First-principles data

DFT (LDA) run on WMo2S5Te (P3m1), ε_biax = +1% in the (0001) plane finished: mean atomic volume = 18.2 Å³ per atom
vdW-DF3-opt2 run on CuInCl4 (I-4) finished: mean atomic volume = 25.1 Å³ per atom
DFT-PBEsol run on Ru2CoAl3 (Cmmm) finished: lowest optical phonon frequency at Γ (imaginary shown as negative) = 116.9 cm-1
DFT (r2SCAN) run on K3P (tripotassium phosphide) (P63/mmc), ε_biax = +1.2% in the (0001) plane finished: out-of-plane strain normal to (0001) = -0.334 %
DFT (r2SCAN) run on Zn2SnSiO6 (R3) (remark: without LO-TO splitting) finished: highest Γ-point phonon frequency = 773 cm-1
DFT-PBEsol run on AlNbO4 (aluminium niobate) (I-4m2) finished: B0 = 185 GPa
PET-OMat-S (machine-learned potential) run on Rb2ScCl5 (P4/mmm) (remark: without LO-TO splitting) finished: highest Γ-point phonon frequency = 303 cm-1
PET-OMAD-S (machine-learned potential) run on RuPt2 (P-3m1) finished: B0 = 283 GPa
PET-MAD-S 1.6 (machine-learned potential) run on CsH2N (Cm), +2% biaxial strain in the (100) plane, other dimensions held (remark: doubtful: it relaxed to a cell whose proportions differ from the given one's by over 8%; without LO-TO splitting) finished: highest Γ-point phonon frequency = 3436 cm-1
DFT-PBEsol run on ZrPdGeSi (Pmn21) finished: lowest optical phonon frequency at Γ (imaginary shown as negative) = 67.29 cm-1
hybrid DFT (HSE06) run on rock-salt calcia (Fm-3m), -3% biaxial (111) strain at constant perpendicular cell length finished: theoretical band gap = 5.20 eV; vs experimental value: unstrained CaO (Fm-3m): band gap 7.0 eV
MACE-MPA-0 (machine-learned potential) run on Ba2Sc2Ag2SeS5 (Cm) finished: mean atomic volume = 24.0 Å³ per atom